When Mn2AsP (Pmc2_1) (periodic 1/1 multilayer) is calculated with LDA, the calculated E_gap is 0.00 eV. When ZrSSe (I2_12_12_1) is calculated with GGA-PBE, the calculated E_gap is 1.75 eV. Measurements on ZrSSe (alloy, P-3m1) find a band gap of 1.32 eV (optical absorption). When In4N2SbAs (Pmm2) (periodic 1/1 multilayer) is calculated with optB88-vdW, the calculated E_gap is 0.00 eV. We ran HSE06@PBE on SrZn2N2 (P-3m1) and found that its calculated E_gap is 1.58 eV. Measurements on SrZn2N2 (P-3m1) find a band gap of 1.6 eV (powder). We ran PBEsol0 on 2H-WSe2 (P63/mmc) and found that its calculated E_gap is 2.01 eV. As measured, WSe2 (P63/mmc) has a band gap of 1.2 eV (2H). When a sheet of MoSeTe (two layers, turned 180°, Te over Se) is calculated with HSE, the calculated E_gap is 1.23 eV. When Ga2SbAs (Pmn2_1) (periodic 4/4 multilayer) is calculated with GGA-PBE, the calculated E_gap is 0.00 eV. In experiments on GaAs0.5Sb0.5 (alloy, F-43m), the band gap is 0.81 eV. When bismuth scandium oxide (R3m) is calculated with HSE, the calculated E_gap is 4.15 eV. We ran AM05 on PtAu (P-6m2) and found that its calculated E_gap is 0.00 eV. In the lab, Au0.5Pt0.5 (alloy) shows a band gap of 0 eV (metallic, no gap). When In2AlGaP2As2 (P1) (2 + 2 superlattice) is calculated with MS2, the calculated E_gap is 0.79 eV. We ran TPSS on Pd2GeSi (Pmc21) and found that its calculated E_gap is 0.00 eV. We ran GGA-PBEsol on EuTl2 (P63/mmc) and found that its calculated E_gap is 0.00 eV. When CuAu-ordered GaInP2 (P-4m2) is calculated with HSE06@PBE, the calculated E_gap is 1.48 eV. Experimentally, GaInP2 (alloy, F-43m) has a band gap of 1.9 eV (295 K). When an isolated sheet of InGaTe2 (two monolayers stacked with a 180° twist, tellurium over hollow sites) is calculated with HSE06@PBE, the calculated E_gap is 1.27 eV. When an isolated sheet of Sb2Se2Te (bilayer, 180° twist, Se on top of Te) is calculated with HSE, the calculated E_gap is 0.92 eV. When MgZnSi2O6 (P2/m) (periodic 2/2 multilayer) is calculated with rSCAN, the calculated E_gap is 3.74 eV.